DFT results

Q: What does PBE0@PBE give for a 2D sheet of ordered Sb2Te0.75S2.25 (remark: doubtful)?
A: The ionization potential is 6.0 eV.

Q: What does DFT-PBEsol give for a neutral vacancy on the Be sublattice in Be4TiV (F-43m) (simulation box of 24 atoms)?
A: The density of states within about 0.4 eV of the Fermi level is 0.671 states/eV per atom, the spin polarisation near the Fermi level is -24.28 %, the net spin moment of the cell is 8.997 μB and the largest spin moment on one atom is 1.450 μB.

Q: What does DFT-PBEsol give for the (001) B1 MgSe surface (slab thickness = 10.9 Å)?
A: The surface energy is 0.4 J/m².

Q: What does DFT (LDA) give for a 2D sheet of ordered W0.5Mo0.5Te2 (C2/m) (1-layer)?
A: The electron affinity is 3.9 eV.

Task: estimate the PET-OMat-S (machine-learned potential) result for PbGe4C5 (R3m).
Answer: shear modulus (Hill average) 115.2 GPa, Young's modulus (Hill average) 270.8 GPa, elastic constant C11 303.9 GPa, elastic constant C12 59.47 GPa, elastic constant C13 44.15 GPa and elastic constant C33 349.0 GPa

Task: estimate the DFT-PBEsol result for a neutral vacancy on the Mg sublattice in sellaite (MgF2) (24-atom host supercell, F-rich regime) (remark: doubtful: it includes the strain energy of another functional's geometry).
Answer: defect formation energy 2.3 eV

Q: What does DFT (LDA) give for a sheet of SnPtS2Se2 (Pm) (1 layer)?
A: The energy of formation is -0.4 eV per atom.

Task: estimate the rSCAN result for neutral interstitial O in B3 MgO (simulation box of 32 atoms).
Answer: computed widest gap near the Fermi level 3.866 eV and computed gap between filled and empty levels 3.866 eV
Experimentally, undoped MgO (Fm-3m) has a band gap of 7.8 eV.

Task: estimate the DFT-PBE result for the (110) ZnTe surface (slab thickness = 17.3 Å).
Answer: computed band gap 1.7 eV
In the lab, bulk ZnTe (F-43m) shows a band gap of 2.26 eV (bulk).

Q: What does r2SCAN+rVV10 give for RhCuF8 (Imm2) (remark: doubtful: the gap is so narrow that the bands may be inverted)?
A: The hole mass (harmonic mean over directions) is 2.671 m_e.

Task: estimate the DFT (r2SCAN) result for the (11-20) Ge5C surface (P3m1) (slab thickness = 7.5 Å).
Answer: mean distance to the nearest neighbour 2.203 Å, distance between the film's outermost nuclei 6.824 Å and shortest distance between two atoms 1.891 Å

Task: estimate the hybrid DFT (HSE06) result for the (110) AlN surface (F-43m) (slab thickness = 13.9 Å).
Answer: electron affinity 2.4 eV
Measurements on AlN (P63mc) find an electron affinity of 1.9 eV.